Simulation summary

We ran HSE03 on a (100)-cut slab of YMn₂GeSi (thickness ~8 Å, Fe replacing the outermost Mn atoms) and found that its calculated electronic band gap is 0.0 eV. We ran GGA-PBEsol on In₅PAs₂Sb₂ in Imm2, #44 and found that its calculated electronic band gap is 0.0 eV. Experimentally, bulk In2Te3 (α, F-43m) has a band gap of 1.2 eV (0 K). We ran HSE06 hybrid DFT on a (101̄1) slab of In₂Te₃ in R3̄c, #167 (film thickness 9.2 Å) and found that its calculated electronic band gap is 1.0 eV. When a (001) slab of Rh₂Ni₃ in Immm, #71 (film thickness 6.4 Å) is calculated with HSE12s, the calculated electronic band gap is 0.0 eV. When a (100) slab of WRu₃ in I4/mmm, #139 (film thickness 3.8 Å) is calculated with AM05, the calculated electronic band gap is 0.0 eV. We ran HISS on a (110)-cut slab of InSb (thickness ~8 Å, N replacing the outermost Sb atoms) and found that its calculated electronic band gap is 0.0 eV. We ran r2SCAN meta-GGA on a (111) film of Mg3Ga (about 12 Å thick, with Al for the outermost Ga) and found that its calculated electronic band gap is 0.0 eV. When PbI2 (R-3m) is measured, the band gap is 2.8 eV (film, 2 layers, scanning tunnelling spectroscopy). We ran HSE06 hybrid DFT on a 2D form of 14H-PbI₂ in P3m1, #156 (2-layer stack) and found that its calculated electronic band gap is 3.2 eV. When Rb₂CaZn₂SeS₃ in Cm, #8 is calculated with HSE06 hybrid DFT, the calculated electronic band gap is 3.3 eV. We ran GGA-PBEsol on a (101̄0) slab of Hf₂TiAl₃ in P6₃/mmc, #194 (film thickness 4.6 Å) and found that its calculated electronic band gap is 0.0 eV. When the (100) surface of Pd4Au2Cu5 in C2/m (19.2 Å film) is calculated with OFR2, the calculated electronic band gap is 0.0 eV. When half-Heusler HfIrAs in F4̄3m, #216 is calculated with LAK, the calculated electronic band gap is 0.0 eV. We ran WC on a (100) slab of HfSnSe₂Te₂ in C2/m, #12 (film thickness 6.2 Å) and found that its calculated electronic band gap is 0.0 eV. We ran HSE06 hybrid DFT on a (110) slab of Pt₃PdNi₄ in P4mm, #99 (film thickness 7.6 Å) and found that its calculated electronic band gap is 0.0 eV. When a (110) slab of CaMg₅La₄ in P4/mmm, #123 (film thickness 11.1 Å) is calculated with HSE03, the calculated electronic band gap is 0.0 eV. When Li₄Pb₂SnGeS₄Se₄ in P2, #3 is calculated with r2SCAN meta-GGA, the calculated electronic band gap is 2.1 eV. We ran HISS on a 2D form of AsSeCl in P6₃mc, #186 (3-layer stack) and found that its calculated electronic band gap is 0.0 eV. As measured, Y2O3 (Ia-3) has an optical gap of 5.61 eV (polycrystal, Tauc analysis of the UV absorption edge). When monoclinic Y₂O₃ in C2/m, #12 is calculated with r2SCAN meta-GGA, the calculated electronic band gap is 4.6 eV. When a (110) slab of Ta₃MoN₄ in P2/m, #10 (film thickness 12.5 Å) is calculated with HISS, the calculated electronic band gap is 0.0 eV. When LaIr2PdAl4 in R-3m is calculated with HSE06 hybrid DFT, the calculated electronic band gap is 0.0 eV. We ran HSE06 hybrid DFT on a (100) slab of CoPd₃ in I4/mmm, #139 (film thickness 7.6 Å) and found that its calculated electronic band gap is 0.0 eV. We ran HSE06 hybrid DFT on a (010) slab of Cd₂ZnWO₆ in P2₁/c, #14 (film thickness 8.2 Å) and found that its calculated electronic band gap is 3.5 eV. We ran HSE06 hybrid DFT on Ba2SrAlO in P4/mmm and found that its calculated electronic band gap is 0.0 eV. When BaSn2Ge in I-42m is calculated with MS-PBEl, the calculated electronic band gap is 0.0 eV.